compound & space group & case & method & remark & result & lab value \\
\hline
Nb & Im-3m & -1.5% uniaxial strain along [001] & r2SCAN & - & density of states within about 0.2 eV of the Fermi level 1.470 states/eV per atom; mean Fermi velocity 5.748 10⁵ m/s; Drude plasma energy (mean over directions) 9.288 eV; Drude plasma energy (in the basal plane) 9.232 eV; Drude plasma energy (along c) 9.398 eV; resistivity times mean free path, ρλ (mean over directions) 3.963 10⁻¹⁶ Ω m² & unstrained Nb (Im-3m): plasma energy 7.21 eV (from infrared Drude fit, optical), plasma energy 7.91 eV (from infrared Drude fit, optical), product of resistivity and mean free path 3.72 10⁻¹⁶ Ω m² (the material constant of Mayadas et al.) \\
N3YZr2 & No. 139 & - & HSE06 & - & density of states within about 0.2 eV of the Fermi level 0.198 states/eV per atom & - \\
AuCuY2 & No. 38 & - & LDA & - & density of states within about 0.2 eV of the Fermi level 0.773 states/eV per atom; mean Fermi velocity 3.304 10⁵ m/s & - \\
InN2SSc4 & No. 187 & - & HSE06 & - & density of states within about 0.2 eV of the Fermi level 0.353 states/eV per atom & - \\
Al2In2NSb3 & No. 115 & - & HSE06 & - & density of states within about 0.2 eV of the Fermi level 0.045 states/eV per atom; shear modulus (Hill average) 30.40 GPa; Young's modulus (Hill average) 78.57 GPa; elastic constant C11 114.1 GPa; elastic constant C12 31.91 GPa; elastic constant C13 47.68 GPa & - \\
B2CIr2Y & No. 139 & - & AM05+SOC & - & density of states within about 0.2 eV of the Fermi level 0.366 states/eV per atom & - \\
Hf2NSn & No. 194 & on the lattice of Hf2GeN & HSE06 & - & density of states within about 0.2 eV of the Fermi level 0.293 states/eV per atom & - \\
As2In3 & No. 164 & - & LDA (VWN) & - & density of states within about 0.2 eV of the Fermi level 0.344 states/eV per atom & - \\
B4ScTi & No. 191 & - & HSE06 & - & density of states within about 0.2 eV of the Fermi level 0.203 states/eV per atom & - \\
cobalt monogermanide (CoGe) & No. 62 & -2% biaxial strain in the (010) plane & LDA & - & density of states within about 0.2 eV of the Fermi level 0.826 states/eV per atom & - \\
GeInTe2 & No. 166 & +1% uniaxial strain along [1-100], other dimensions held & r2SCAN & - & density of states within about 0.2 eV of the Fermi level 0.396 states/eV per atom; mean Fermi velocity 7.575 10⁵ m/s; energy relative to the unstrained cell 0.720 meV/atom; uniaxial stress, positive in tension 0.759 GPa & - \\
N3Nb2V & No. 8 & - & HISS & - & density of states within about 0.2 eV of the Fermi level 0.034 states/eV per atom & - \\
Ga2LaPdSi & No. 107 & - & HSE06 & - & density of states within about 0.2 eV of the Fermi level 0.243 states/eV per atom; shear modulus (Hill average) 48.65 GPa; Young's modulus (Hill average) 124.8 GPa; elastic constant C11 144.5 GPa; elastic constant C12 65.55 GPa; elastic constant C13 73.06 GPa & - \\
YSc2InN & P4/mmm & +1.5% uniaxial strain along [110] & MS-B86bl & - & density of states within about 0.2 eV of the Fermi level 0.488 states/eV per atom; energy relative to the unstrained cell 2.306 meV/atom; uniaxial stress, positive in tension 2.964 GPa & - \\
CMn2Sb & No. 194 & on the lattice of Nb2CSb & LDA & - & density of states within about 0.2 eV of the Fermi level 0.562 states/eV per atom; spin polarisation near the Fermi level -8.00 %; largest spin moment on one atom 2.354 μB & - \\
PtCu2Ga & P4/mmm & - & BLYP & - & density of states within about 0.2 eV of the Fermi level 0.421 states/eV per atom; mean Fermi velocity 6.575 10⁵ m/s & - \\
CuIn & No. 194 & - & LDA & - & density of states within about 0.2 eV of the Fermi level 0.431 states/eV per atom; mean Fermi velocity 10.17 10⁵ m/s & - \\
CaGeSi & No. 74 & - & r2SCAN & - & density of states within about 0.2 eV of the Fermi level 0.357 states/eV per atom; Drude plasma energy (mean over directions) 5.978 eV; resistivity times mean free path, ρλ (mean over directions) 13.44 10⁻¹⁶ Ω m² & - \\
LaMnFeSn2 & I-4m2 & - & LAK & not the ground state & density of states within about 0.2 eV of the Fermi level 0.528 states/eV per atom; spin polarisation near the Fermi level -52.58 %; largest spin moment on one atom 3.940 μB & - \\
Ir2Si2W & No. 164 & - & vdW-DF-cx & - & density of states within about 0.2 eV of the Fermi level 0.720 states/eV per atom & - \\
PbRu & No. 221 & - & sX-LDA & doubtful & density of states within about 0.2 eV of the Fermi level 0.163 states/eV per atom & - \\
Co3CuTa2 & No. 166 & +6.75% shear strain between [0001] and [1-100] & HSE12 & - & density of states within about 0.2 eV of the Fermi level 0.277 states/eV per atom; energy relative to the unstrained cell 21.63 meV/atom; shear stress 8.208 GPa & - \\
gallium telluride (GaTe) & No. 166 & on the lattice of GaSe & LDA & - & density of states within about 0.2 eV of the Fermi level 0.032 states/eV per atom & - \\
TiVCr4 & F-43m & on the lattice of TiTaCr4 & r2SCAN & - & density of states within about 0.2 eV of the Fermi level 0.658 states/eV per atom & - \\